{"compound": "SnGe2SeTe2", "space_group": "Cm", "system": "(010) surface, 4.2 Å film", "method": "DFT (PBE)", "surface energy σ [J/m²]": 0.1}
{"compound": "rock-salt cadmium sulphide", "system": "(001) slab, 13.5 Å film", "method": "PET-OMat-S (machine-learned potential)", "surface energy σ [J/m²]": 0.3}
{"compound": "rhombohedral BiSbSnTe4", "space_group": "R3m", "system": "sheet, 1 layer", "method": "DFT-LDA", "energy of cleavage [J/m²]": 0.3}
{"compound": "wurtzite cadmium oxide", "space_group": "P6_3mc", "system": "(11-20) slab, 7.3 Å film", "method": "PBE+D3", "IP [eV]": 5.9}
{"compound": "monoclinic GeSiTi", "space_group": "C2/c", "system": "(001) slab, 4.3 Å film", "method": "WC", "density of states N(E) averaged over approximately EF ± 0.2 eV [states/eV per atom]": 0.754}
{"compound": "CdZn", "space_group": "P-6m2", "system": "(11-20) surface, 10.2 Å film", "method": "DFT (PBE)", "surface energy σ [J/m²]": 0.4}
{"compound": "TaNbC", "space_group": "P3m1", "system": "neutral Ta interstitial, 27-atom cell, from the pure elements", "method": "DFT (PBE)", "remark": "doubtful: it includes the strain energy of another functional's geometry", "formation energy [eV]": 8.8}
{"compound": "PtPdTe4", "space_group": "P21/c", "system": "neutral Pt vacancy, 24-atom cell, from the pure elements", "method": "PET-MAD-S 1.6 (machine-learned potential)", "formation energy [eV]": 0.4}
{"compound": "trigonal GeSi3", "space_group": "P3m1", "system": "Ga incorporated on the Si sublattice (next to 1 Ge and 3 Si), 1 in 27", "method": "DFT-LDA", "energy of substitution [eV]": 0.4}
{"compound": "triclinic AlAs6In5", "space_group": "P1", "system": "neutral Al-on-As antisite defect (site 1 of 6), 24-atom cell", "method": "RPBE", "calculated E_gap (HOMO-LUMO) [eV]": 0.000}
{"compound": "tetragonal AgNaO", "space_group": "I4/mmm", "method": "MACE-MPA-0+D3(BJ) (machine-learned potential)", "heat of formation [eV/atom]": -0.9}
{"compound": "orthorhombic tantala (Ta2O5)", "space_group": "Pbam", "system": "As incorporated on the O sublattice (site 1 of 3), 1 in 20", "method": "mBJ", "total magnetic moment per cell [Bohr magnetons]": 1, "largest single-site spin moment (m_max) [Bohr magnetons]": 0.487}
{"compound": "Zn2Al5", "space_group": "C2/m", "system": "neutral Zn-on-Al antisite (next to 10 Al and 2 Zn), 35-atom cell, Zn-rich", "method": "DFT-LDA", "remark": "doubtful: it includes the strain energy of another functional's geometry", "formation energy [eV]": 0.2}
{"compound": "cubic BiCsO3", "space_group": "Pm-3m", "method": "DFT (PBEsol)", "a [Å]": 4.334, "density [g cm⁻³]": 7.953, "⟨dNN⟩ [Å]": 2.347, "average distance from Cs to its 12 nearest neighbors [Å]": 3.065}
{"compound": "orthorhombic BaO6SnSrTi", "space_group": "Pmm2", "method": "DFT (PBE)", "average distance from Sr to its 12 nearest neighbors [Å]": 2.880}
{"compound": "magnesium oxide (MgO)", "system": "(110) film, about 8 Å thick, with Cd for the outermost Mg", "method": "DFT-LDA", "E_vac − E_CBM [eV]": 4.8}
{"compound": "S4SnZr", "system": "sheet", "method": "r2SCAN meta-GGA", "E_vac − E_CBM [eV]": 6.3}
{"compound": "tetragonal GeO4Si", "space_group": "P-42_1m", "system": "(001) slab, 5.6 Å film", "method": "DFT (PBE)", "remark": "doubtful: it includes the strain energy of another functional's geometry", "surface energy σ [J/m²]": 0.6}
{"compound": "BiSb3", "space_group": "R3m", "system": "(11-20) surface, 4.4 Å film", "method": "PET-MAD-S 1.6 (machine-learned potential)", "surface energy σ [J/m²]": 0.3}
{"compound": "trigonal SSeW", "space_group": "P-3m1", "system": "under +1.5% of biaxial strain in the (0001) plane (on the ordered crystal's own axes)", "method": "PBE+D3(BJ)", "a [Å]": 3.264, "c [Å]": 12.40}
{"compound": "rhombohedral CdSnTe3", "space_group": "R3m", "system": "(11-20) slab, 4.4 Å film", "method": "DFT-LDA", "calculated energy band gap [eV]": 1.0}
{"compound": "beta-quartz germania", "method": "DFT (PBE)", "heat of formation [eV/atom]": -1.5, "lab value": "GeO2 (phase not stated): formation enthalpy -538 kJ/mol, or -1.86 eV/atom (298 K)"}
{"compound": "Hf2ZrC3", "space_group": "P-3m1", "system": "neutral C interstitial, 24-atom cell, from the pure elements", "method": "SevenNet-l3i5 (machine-learned potential)", "formation energy [eV]": 3.4}
{"compound": "NbSe2", "space_group": "R-3m", "system": "sheet, 4 layers", "method": "DFT-LDA", "E_vac − EF [eV]": 5.2, "lab value": "NbSe2 (P63/mmc): work function 5.9 eV"}
{"compound": "3R-MoSSe", "space_group": "R3m", "system": "sheet, 1 layer", "method": "DFT-LDA", "remark": "doubtful", "IP [eV]": 6.1}
{"compound": "pyrite-type palladium diselenide", "system": "(111) slab, 3.7 Å film", "method": "DFT (PBE)", "calculated energy band gap [eV]": 0.0, "lab value": "bulk PdSe2 (layered pentagonal, Pbca): band gap 0.49 eV (300 K, photoconductor spectral response)"}
{"compound": "trigonal MgO2Zn", "space_group": "P3m1", "system": "(11-20) slab, 8.2 Å film", "method": "HSE06 hybrid DFT", "calculated energy band gap [eV]": 3.8, "lab value": "Mg0.5Zn0.5O (alloy): band gap 4.5 eV (film)"}
{"compound": "galena (lead(II) sulfide)", "system": "(110) slab, 6.3 Å film", "method": "DFT-LDA", "surface energy σ [J/m²]": 0.8}
{"compound": "FeB-type zirconium monosilicide", "system": "neutral interstitial O, 32-atom cell", "method": "r2SCAN meta-GGA", "density of states N(E) averaged over approximately EF ± 0.4 eV [states/eV per atom]": 0.317}
{"compound": "rhombohedral AsGaInP", "space_group": "R3m", "system": "neutral missing Ga atom, 28-atom cell", "method": "DFT (PBE)", "remark": "doubtful", "total magnetic moment per cell [Bohr magnetons]": 0.109, "largest single-site spin moment (m_max) [Bohr magnetons]": 0.011}
{"compound": "gallium antimonide (GaSb)", "system": "(110) slab, 6.5 Å film", "method": "r2SCAN meta-GGA", "IP [eV]": 4.8, "lab value": "ionisation energy 4.79 eV (single crystal, (110) face, 1x1 surface)"}
{"compound": "Zn4S3Se", "space_group": "Pmm2", "method": "DFT-LDA", "conduction-band effective mass [mₑ]": 0.14}